Calculated properties

Within DFT (LDA), zinc-blende GaP (F-43m) is found to have a volume of 19.7 Å3/atom. When it is measured, the volume is 20.24 Å³/atom (diffraction).
ordered Mg0.5Zn0.5O (R-3m) (uniaxial [0001] strain of +1.2%) was studied in PBE0@PBE, where its calculated minimum vertical band gap equals 5.156 eV. As measured, Mg0.5Zn0.5O (alloy, P63mc) has a band gap of 4.5 eV (film).
ZnTe (F-43m) (-1.5% biaxial strain in the (001) plane) was studied in PBE+D3, where its E_strain equals 2.639 meV per atom and its mean in-plane stress σ_∥ (positive = tensile) equals -0.996 GPa.
Within vdW-DF, ordered W0.25Mo0.75S0.75Se1.25 (Pm) is found to have a ΔE_f of -0.79 eV per atom.
Within DFT-PBEsol, WRuO4 (Cmmm) is found to have a volume of 10.7 Å3/atom.
zinc-blende BeS (F-43m) (uniaxial [001] strain of -1%) was studied in PET-OMAD-S (machine-learned potential), where its E_strain equals 0.502 meV per atom and its stress along the uniaxial loading direction (positive for tension) equals -1.125 GPa.
Ge2Si (P3m1) was studied in SevenNet-l3i5 (machine-learned potential), where its volume equals 22.5 Å3/atom.
Mn2AlAs3 (manganese aluminum arsenide) (P-6m2) (at 9 gigapascals) was studied in MACE-MPA-0 (machine-learned potential), where its volume equals 15.1 Å3/atom.
Within DFT-PBEsol, ordered ZnSe0.5S0.5 (P-4m2) ((001)-plane biaxial strain: +1%) is found to have a lowest zone-center optical phonon frequency (negative if imaginary) of 71.27 1/cm.
Within DFT (r2SCAN), ordered Ga0.5Al0.5P (Cm) is found to have a volume of 20.4 Å3/atom.
Cd3SeTe2 (I-4m2) was studied in PBEsol+D3, where its volume equals 30.8 Å3/atom.
Mo2V2S7Se (Pm) was studied in r2SCAN+rVV10, where its magnetic moment per atom equals 0.15 μ_B/atom.
Na3NbO8 (sodium niobium oxide) (I-42m) was studied in MACE-MPA-0 (machine-learned potential), where its volume equals 13.5 Å3/atom.
LaSc2S4I (P4/mmm) (-1% uniaxial strain along [100]) was studied in DFT-PBEsol (remark: doubtful), where its average high-frequency dielectric constant equals 6.349 and its direction-averaged n(0) equals 2.520.
Within SevenNet-0 (machine-learned potential), Ce2LaO3 (cerium lanthanum oxide) (P-3m1) is found to have a B_0 of 135 GPa.
Within MACE-MPA-0+D3(BJ) (machine-learned potential), Bi2O2Se (I4/mmm) (uniaxial [001] strain of +1.5%) is found to have a volume of 18.6 Å3/atom. In the lab, unstrained Bi2O2Se (I4/mmm) shows a volume of 18.49 Å³/atom (diffraction).
Within rev-vdW-DF2, GeC (P6_3/mmc) (remark: without LO-TO splitting) is found to have an ω_max(Γ) of 841 1/cm.
Within DFT-PBEsol, geikielite (TiMgO3) (at 2.5 gigapascals) (remark: doubtful) is found to have an electron effective mass m* of 3.62 m₀.
Within PET-OMat-S (machine-learned potential), SrTiNi2P2 (strontium titanium nickel phosphide) (R3m) is found to have a lowest zone-center optical phonon frequency (negative if imaginary) of 73.80 1/cm.
Within PBE0@PBE, BaH2 (barium hydride) (P6_3/mmc) is found to have a calculated minimum vertical band gap of 4.405 eV.
the Ti-Ni-Al compound TiNiAl2 (Fm-3m) was studied in DFT-PBE, where its electronic density of states near the Fermi level (within about 0.2 eV) equals 0.981 states/eV per atom, its mean magnitude of the group velocity on the Fermi surface equals 2.305 10⁵ m/s and its spin polarization ratio near the Fermi energy equals 21.28 %.
NaTiO3 (P4mm) was studied in DFT-PBEsol, where its ΔE_f equals -2.23 eV per atom.
the Li-Co-Cu-In compound Li4CoCuIn2 (R3m) was studied in DFT (LDA) (remark: doubtful: it includes the strain energy of another functional's geometry), where its ΔE_f equals -0.13 eV per atom.
Within PET-OMat-S (machine-learned potential), VO2(B) (C2/m) (+1.8% shear strain between [010] and [001]) is found to have an E_strain of 0.319 meV per atom and a shear stress component of 0.773 GPa.
A nanosheet of ordered Hf0.5Zr0.5S2 (-1% in-plane biaxial strain) was studied in DFT (LDA), where its electron affinity χ equals 5.55 eV.
Within PET-OMAD-S (machine-learned potential), TaN (P-6m2) (on the lattice of WN) is found to have an arithmetic mean of the Voigt and Reuss shear moduli of 239.8 GPa, an E_Hill of 598.8 GPa, a second-order elastic constant C11 of 719.6 GPa, a second-order elastic constant C12 of 264.6 GPa, a second-order elastic constant C13 of 192.4 GPa and a second-order elastic constant C33 of 833.1 GPa. In the lab, unstrained TaN (hcp) shows a Young's modulus of 575.6 GPa.
Within DFT-PBEsol, La3Ti2N3O4 (I-4m2) (-1.5% biaxial strain in the (001) plane) is found to have a volume of 12.8 Å3/atom.
Within rev-vdW-DF2, h-BN (P63/mmc) (+1.5% uniaxial strain along [1-100], other dimensions held) is found to have a mean nearest-neighbor separation of 1.457 Å, a minimum distance from N to its nearest neighbors of 1.457 Å and a longest N bond length in the first coordination shell of 1.467 Å.
ordered Sn0.25Si0.25Ge0.5 (P-4m2) was studied in r2SCAN+SOC (remark: doubtful: it includes the strain energy of another functional's geometry), where its ΔE_f equals 0.08 eV per atom.
Within DFT (r2SCAN), ScCu2GaO4 (scandium copper gallium oxide) (P-3m1) is found to have a B_0 of 159 GPa.
NbW2Si6 (C222) (+3% uniaxial strain along [100]) was studied in DFT-PBEsol, where its unit-cell parameter a equals 4.810 Å, its cell length b equals 8.008 Å, its length of lattice vector c equals 6.493 Å, its crystal density equals 8.353 g/cc, its mean nearest-neighbor separation equals 2.536 Å and its minimum distance from Si to its nearest neighbors equals 2.516 Å.
MAX-phase Ti2CGe (uniaxial [0001] strain of +2%) was studied in DFT-PBEsol, where its volume equals 13.1 Å3/atom.